{"formula": "rhombohedral CdScAsSe", "sg": "R3m, no. 160", "xc": "HSE06", "calculated energy gap [eV]": 2.5}
{"formula": "rhombohedral RaGa₂H₆", "sg": "R3m, no. 160", "xc": "DD-RSH-CAM", "calculated Eg (direct) [eV]": 4.519}
{"formula": "tetragonal K₂PBr₅", "sg": "I4mm, no. 107", "xc": "r2SCAN", "enthalpy of formation [eV atom⁻¹]": -1.3}
{"formula": "zinc-blende AlP", "case": "+3.6% strain along [111], no Poisson relaxation", "xc": "r2SCAN", "calculated energy gap [eV]": 1.9, "experiment": "unstrained AlP (zincblende, F-43m): band gap 2.52 eV (300 K, indirect)"}
{"formula": "cubic Ca₃AlO", "sg": "Pm3̄m, no. 221", "case": "in the Ca₃InO lattice", "xc": "r2SCAN", "D(E) averaged from about 0.2 eV below to about 0.2 eV above EF [states/eV per atom]": 0.655}
{"formula": "monoclinic HfZr₃Ge₄", "sg": "Cm, no. 8", "xc": "PET-OMAD-S (machine-learned potential)", "volume [Å3/atom]": 18}
{"formula": "rock-salt InTe", "xc": "PBEsol", "volume [Å3/atom]": 29, "experiment": "volume 29.22 Å³/atom (diffraction)"}
{"formula": "zinc-blende InBi", "xc": "r2SCAN-L", "D(E) averaged from about 0.4 eV below to about 0.4 eV above EF [states/eV per atom]": 0.114}
{"formula": "monoclinic SnGe₃SeTe₃", "sg": "Pm, no. 6", "case": "-1% (001) biaxial strain", "xc": "rVV10", "remark": "without LO-TO splitting", "highest phonon wavenumber at q = 0 (without LO–TO splitting) [cm-1]": 192}
{"formula": "trigonal Ge₃P₄", "sg": "P31c, no. 159", "xc": "r2SCAN", "calculated energy gap [eV]": 0.8}
{"formula": "orthorhombic V₂MoO₈", "sg": "Cmm2, no. 35", "case": "uniaxial [100] strain of -1%", "xc": "MACE-MPA-0 (machine-learned potential)", "volume [Å3/atom]": 14, "experiment": "unstrained V2MoO8 (Cmm2): volume 13.18 Å³/atom (diffraction)"}
{"formula": "rhombohedral SiP", "sg": "R3m, no. 160", "case": "uniaxial [11̄00] strain of +2%", "xc": "rev-vdW-DF2", "length of lattice vector a [Å]": 3.579, "unit cell dimension c [Å]": 22.62, "calculated density [g/cm3]": 2.372, "mean nearest-neighbor separation [Å]": 2.284, "distance from silicon to the closest atom in its first coordination shell [Å]": 2.284, "longest center-to-vertex distance in the Si coordination polyhedron [Å]": 2.371, "experiment": "unstrained SiP (Cmc21): density 2.4 g/cm³ (powder)"}